Relaxed structures from a DFT study of interstitial Na in C (Fd-3m)

They can include metastable forms and reference structures, such as a clean host or a free molecule. Learned potentials proposed many of the starting structures, and made any amorphous part.

A periodic cell (C128Na, charge -2, net moment 1 μB), relaxed in r2SCAN with forces of up to 0.32 eV/Å left:
129
Lattice="7.1195 -7.1195 0 7.1195 0 7.1195 0 -7.1195 7.1195" pbc="T T T"
C 4.906 -4.009 1.332
C 3.12 -2.25 1.311
C 6.723 -5.775 1.381
C 1.36 -0.443 1.356
C 7.566 -8.46 2.232
C 5.8 -6.676 2.239
C 4.01 -4.898 2.219
C 2.219 -3.124 2.223
C 3.09 -0.516 3.029
C 6.683 -7.564 3.125
C 4.902 -5.785 3.115
C 8.464 -5.777 3.119
C 3.117 -4.016 3.109
C 6.681 -4.002 3.111
C 4.909 -2.276 3.065
C 1.328 -2.236 3.121
C 7.56 -10.241 4.009
C 5.785 -8.453 4.007
C 9.335 -8.463 3.988
C 4.008 -6.672 4.002
C 7.573 -6.668 4.006
C 2.226 -4.898 4.004
C 5.787 -4.894 4.002
C 4.004 -3.132 3.988
C 4.812 -0.682 4.672
C 6.676 -9.344 4.899
C 4.897 -7.562 4.894
C 8.471 -7.545 4.888
C 3.119 -5.785 4.894
C 6.676 -5.778 4.894
C 1.346 -4.003 4.901
C 4.897 -4.006 4.888
C 8.407 -3.954 4.877
C 3.101 -2.246 4.883
C 6.679 -2.225 4.885
C 9.986 -5.537 5.023
C 11.122 -8.478 5.727
C 7.598 -11.999 5.796
C 5.772 -10.229 5.79
C 9.345 -10.237 5.774
C 4.001 -8.449 5.782
C 7.576 -8.445 5.776
C 2.231 -6.673 5.788
C 5.787 -6.671 5.781
C 9.322 -6.611 5.789
C 4.009 -4.894 5.781
C 7.548 -4.879 5.785
C 5.784 -3.11 5.778
C 10.274 -7.528 6.632
C 6.683 -11.121 6.684
C 4.891 -9.343 6.674
C 8.47 -9.333 6.664
C 3.117 -7.564 6.674
C 6.681 -7.561 6.669
C 1.36 -5.783 6.691
C 4.897 -5.785 6.672
C 8.432 -5.778 6.692
C 3.122 -4.002 6.671
C 6.665 -3.999 6.674
C 10.166 -3.912 6.714
C 4.901 -2.216 6.657
C 8.433 -2.199 6.674
C 6.76 -0.47 6.738
C 12.212 -5.867 6.889
C 5.787 -8.459 7.548
C 9.37 -8.431 7.538
C 7.618 -13.809 7.614
C 5.829 -12.01 7.63
C 9.358 -12.013 7.568
C 3.993 -10.229 7.569
C 7.577 -10.225 7.557
C 11.132 -10.227 7.556
C 2.224 -8.456 7.566
C 12.919 -8.463 7.574
C 4.007 -6.681 7.557
C 7.56 -6.665 7.565
C 11.176 -6.674 7.58
C 5.783 -4.895 7.564
C 9.328 -4.877 7.577
C 7.555 -3.112 7.57
C 6.683 -9.346 8.443
C 10.244 -9.332 8.441
C 4.899 -7.586 8.428
C 8.468 -7.557 8.439
C 6.682 -5.794 8.444
C 10.249 -5.778 8.444
C 8.466 -11.118 8.455
C 12.024 -7.58 8.474
C 3.117 -5.792 8.454
C 4.891 -4.009 8.456
C 8.442 -4.01 8.466
C 6.67 -2.234 8.465
C 9.347 -13.806 9.345
C 11.118 -12.031 9.341
C 5.785 -10.258 9.32
C 9.352 -10.223 9.334
C 3.987 -8.511 9.285
C 11.132 -8.453 9.345
C 7.576 -8.449 9.33
C 5.804 -6.688 9.306
C 9.352 -6.667 9.334
C 7.556 -4.901 9.349
C 7.589 -12.015 9.364
C 12.898 -10.24 9.35
C 10.227 -11.12 10.23
C 8.457 -9.336 10.227
C 12.009 -9.335 10.23
C 6.684 -7.578 10.225
C 10.238 -7.558 10.229
C 4.894 -5.859 10.155
C 8.455 -5.79 10.235
C 6.666 -4.013 10.243
C 4.087 -6.966 10.853
C 9.28 -11.964 11.118
C 12.912 -12 11.113
C 7.544 -10.211 11.125
C 11.11 -10.199 11.108
C 5.805 -8.529 11.079
C 9.341 -8.441 11.12
C 7.57 -6.683 11.134
C 11.956 -11.051 12.018
C 10.217 -9.319 12.013
C 8.457 -7.564 12.017
C 6.742 -5.791 12.073
Na 11.805 -13.088 12.184
C 10.85 -11.763 12.868
C 9.291 -10.176 12.918
C 7.567 -8.454 12.914
C 13.134 -13.761 13.137
